Computed values

Cd4ZnSe4Te in R3m, -2% uniaxial strain along [0001] by HSEsol => theoretical band gap 0.72 eV
wurtzite GaN in P63mc, -0.5% uniaxial strain along [11-20] by PET-OMat-S+D3(BJ) (machine-learned potential) => volume 11.5 Å³ per atom [measured: unstrained GaN (P63mc): volume 11.52 Å³/atom (diffraction)]
GaIn5N6 in P-4m2 by DFT-LDA (remark: doubtful: it includes the strain energy of another functional's geometry) => energy of formation -0.27 eV per atom
GeO6SiW in P2, pressure: 6 GPa by rev-vdW-DF2 => longest distance from W to its first shell of neighbours 1.832 Å, change in volume -15.77 %